When Sc2BeP2Te in P-6m2 is calculated with DFT-PBE, the min. optical phonon freq. at Γ (imag. as negative) is 62.48 cm^-1.
We ran DFT-PBEsol on WMoO5 in I4mm (at 5 GPa) and found that its cell length a is 5.202 angstrom, its cell length c is 8.743 angstrom, its mass per unit volume is 5.051 g cm⁻³, its average distance from each atom to its closest neighbor is 1.846 angstrom and its W-site bond length averaged over the 5 nearest neighbours is 1.858 angstrom.
We ran DFT (LDA) on ZnCuO2 in P3m1 (remark: doubtful: it includes the strain energy of another functional's geometry) and found that its formation energy from the elements is -1.17 eV atom⁻¹.
When K2NiO2 in I4/mmm (-3.6% biaxial strain in the (001) plane, other dimensions held) is calculated with PW91, the total magnetic moment per atom is 0.40 μB per atom.
We ran r2SCAN+D3(BJ)-ATM on ordered Sn0.875Si0.125 in P3m1 (+0.75% biaxial strain in the (10-10) plane) and found that its energy relative to the unstrained structure is 1.161 meV per atom and its half-trace of the in-plane stress tensor (compression negative) is 0.743 GPa.
We ran DFT-PBE on Zn2PbGeO6 in R3 and found that its C33 is 213.7 GPa, its C44 is 54.04 GPa, its ν_VRH is 0.313, its isotropic aggregate V_P is 5.631 km s⁻¹, its isotropic aggregate V_S is 2.939 km s⁻¹ and its Debye temperature derived from elastic moduli is 433.6 K.
When ordered Si0.5Sn0.5 in Imm2 is calculated with GFN1-xTB (tight binding), the incompressibility is 60 GPa.
We ran DFT-PBE on a 2D form of GeBrI (+0.5% biaxial strain in its plane) and found that its energy relative to the unstrained structure is 0.257 meV per atom and its average in-plane stress σ_2D (+ tensile, − compressive) is 0.155 N/m.
We ran PET-MAD-S 1.6 (machine-learned potential) on rhombohedral TiBaO3 and found that its average volume per atom is 13.0 A^3/atom. Experimentally, it has a volume of 12.84 Å³/atom (diffraction).
We ran DFT-PBE on Al3In2P2As3 in Cm (+2.4% uniaxial strain along [001]) and found that its largest Al–ligand distance in the first coordination shell is 2.521 angstrom and its average lateral strain is -0.471 %.
When WAs in I4_1md is calculated with revTPSS, the density of states N(E) averaged over approximately E_F ± 0.2 eV is 0.614 states/eV per atom and the mean carrier speed at the Fermi energy is 4.179 10⁵ m/s.
When rock-salt LaS in Fm-3m is calculated with DFT (LDA), the C44 is 22.84 GPa, the ν_VRH is 0.299, the isotropic aggregate V_P is 5.134 km s⁻¹, the isotropic aggregate V_S is 2.749 km s⁻¹ and the Debye temperature derived from elastic moduli is 316.9 K. When it is measured, the Debye temperature is 276 K (NaCl type, calorimetric, from specific heat at helium temperatures).